Ba4In6O13 (space group Iba2); r2SCAN; shear modulus: 50 GPa; Young's modulus: 132 GPa
W7Mo (space group Im-3m); r2SCAN; density: 18.06 g/cm³; energy above competing phases: 8 meV/atom; cohesive energy: 7.67 eV/atom; states at Fermi level: 0.38 per eV per atom
Zn16Si16Sb31As (space group C2), (1 1 -1)-oriented surface; r2SCAN; surface energy: 0.6 J/m2
ordered Rb0.25Na0.75Ag2 (space group R3m); r2SCAN; bulk modulus: 48 GPa
Pt4Cd3In (space group I4/mmm); r2SCAN+rVV10; volume: 17 Å³/atom
double perovskite La2MnTiO6, neutral titanium-site vacancy (VTi); r2SCAN+U; change of the net moment by a vacancy: 0.00 μB
Hf3Zn3O (space group Fd-3m); r2SCAN+rVV10; bulk modulus: 148 GPa
ordered As2Te1.5S1.5 (space group Cm); HSE06; theoretical least direct gap: 0.97 eV; theoretical band gap with spin-orbit coupling: 0.85 eV
Ti6N5 (space group C2/m); r2SCAN; density: 5.23 g/cm³; energy above competing phases: -22 meV/atom; cohesive energy: 6.59 eV/atom; states at Fermi level: 0.45 per eV per atom
ordered Sc1.5In0.5N (space group P6_3/mmc), (10-12)-oriented surface; r2SCAN; work function: 3.2 eV
HoNi2Al5 (space group Immm); revTPSS; energy of formation: -0.5 eV/atom
CrTeSe4 (space group P2/c); r2SCAN+rVV10; energy of formation: -0.3 eV/atom
Sr7Mo4O19 (space group C2/m); r2SCAN; volume: 13 Å³/atom
AuAl7W12O48 (space group P1); r2SCAN; energy of formation: -2.4 eV/atom
phoenicochroite (basic lead chromate); r2SCAN; net moment: 0.0 μB/atom
CsNdCuTe3 (space group Cmcm); r2SCAN (remark: 4f moments left out); net moment: 0.0 μB/atom
PrB12 (space group Fm-3m), (100) surface; r2SCAN; surface energy: 2.7 J/m2
Ba2Ca2Zn (space group I4/mmm); r2SCAN+rVV10; shear modulus: 11 GPa; Young's modulus: 26 GPa
Cu3NbTe2Se2 (space group Cmm2), (0 1 0)-oriented surface; r2SCAN+rVV10; surface energy: 0.8 J/m2
Ba2CoO4 (space group Pnma); r2SCAN; energy of formation: -2.3 eV/atom
CsCl-type ScIr; PBEsol; energy of formation: -1.0 eV/atom; vs observed: formation enthalpy = -180 kJ/mol (give or take 0.031, by direct synthesis calorimetry)
Na3AlTe3 (space group P21/c), start: r²SCAN; G0W0 from r2SCAN; least direct gap by G0W0 from r2SCAN: 3.86 eV; excess of the least direct gap over the band gap by G0W0 from r2SCAN: 0.12 eV
Y6InSi2 (space group Immm); r2SCAN; largest atomic moment: 0.06 μB; magnetisation: 0.02 T; size of the spin polarisation at Fermi level: 4 %
hollandite-type KCr4O8; r2SCAN; largest atomic moment: 1.94 μB; magnetisation: 0.75 T; size of the spin polarisation at Fermi level: 100 %; lead of parallel spins over the best other order: 10 meV per magnetic atom; vs observed: saturation moment per atom = 0.68 μB
SrBi5O9 (space group P1); r2SCAN+rVV10; exfoliation energy: 31.3 meV/Å²; exfoliation energy without the dispersion term: 12.76 meV/Å²
MnTaO4 (space group P2/c); r2SCAN+U; largest atomic moment: 3.36 μB; magnetisation: 0.71 T; lead of parallel spins over the best other order: 1 meV per magnetic atom
Mg12Cu4Zn8Sn12N (space group P3m1), spin-unpolarized; r2SCAN; energy of formation: -0.1 eV/atom
BaCaGdNbO6 (space group P222); r2SCAN; volume: 14 Å³/atom
Ba3MoN3 (space group P6_3/m), (10-11)-oriented surface; r2SCAN; work function: 2.1 eV
orthorhombic potassium thiocyanate, (1 0 2)-oriented surface; r2SCAN; surface energy: 0.2 J/m2
Cr3GaN (space group P-4m2), (100) surface; RPBE (remark: on the Cr2N side of (100), next to Cr); energy of H2's fragments side by side in RPBE: -0.34 eV
CdAlSbTe (space group R3m), (11-20) surface; r2SCAN+rVV10; surface energy: 0.5 J/m2